formula & symmetry & system & functional & volume [Å³ per atom] & expt. \\
\hline
In₂O₃ (diindium trioxide) & Pnma & - & SevenNet-0 (machine-learned potential) & 12.9 & In2O3 (R-3c): volume = 12.61 Å³/atom (diffraction) \\
Au₂Bi & Fd3̄m & at 0.5 GPa & TPSS & 21.3 & Au2Bi (Fd-3m) at ambient pressure: volume = 20.87 Å³/atom (diffraction) \\
In4Te2SeS & Cm & - & PBE+D3(BJ) & 31.5 & - \\
La2Zr2O7 & Fd-3m & -3% uniaxial strain along [110] & PET-MAD-S 1.6 (machine-learned potential) & 14.1 & unstrained La2Zr2O7 (Fd-3m): volume = 14.35 Å³/atom (diffraction) \\
ordered Ga₀.₅Al₀.₅N & P3m1 & - & PBE+D3(BJ) & 11.0 & - \\
In₂BiF & P4/nmm & -1.6% biaxial strain in the (001) plane & DFT-LDA & 24.0 & - \\
Sr₂TiSnO₆ & Fm3̄m & - & MACE-MPA-0+D3(BJ) (machine-learned potential) & 12.7 & - \\
ZnSnPAs & I212121 & -0.75% uniaxial strain along [001] & SevenNet-l3i5 (machine-learned potential) & 24.7 & - \\